Calculated properties

formula, space group, case, theory, theoretical direct band gap [eV], measured
cubic Sc2Ti2O7, Fd-3m, -, LDA, 2.241, -
KCaBi, P4/nmm, -, WC, 1.128, -
monoclinic ordered In0.5GaAl0.5O3, Cm, -, PBE+D3(BJ), 1.740, -
orthorhombic ordered Zr0.75Ti0.25O2, C222, -, PBE+U, 3.213, -
orthorhombic lead titanium oxide, Amm2, under biaxial strain of -1% in the (001) plane, PBE0, 4.475, -
vacancy-ordered double perovskite cesium hexachlorostannate(IV), Fm-3m, at a pressure of 2 GPa, HSE06@PBE, 3.849, "Cs2SnCl6 (Fm-3m) at ambient pressure: optical gap 4.53 eV (powder, diffuse reflectance)"
Ga2TeSe, R3m, -1.5% biaxial strain in the (0001) plane, GW (G0W0@PBE), 1.343, "GaTe0.5Se0.5 (alloy, monoclinic, C2/m): band gap 1.8 eV (nanostructure, photoluminescence)"
tetragonal ordered ZnS0.25Se0.5Te0.25, I-4, uniaxially strained by +1.5% along [100], PBE, 1.113, -
cubic ordered Y2Mg0.5Zn0.5Se4, F-43m, -, PBE, 0.690, -
CuAu-ordered Ga0.5Al0.5N, -, uniaxially strained by -1.5% along [001], LDA, 3.073, -
hexagonal ordered Li3P0.5As0.5, P-6m2, under biaxial strain of +3% in the (10-10) plane, AM05, 1.558, -
monoclinic ordered InP0.75As0.25, Pm, -, r2SCAN, 0.805, -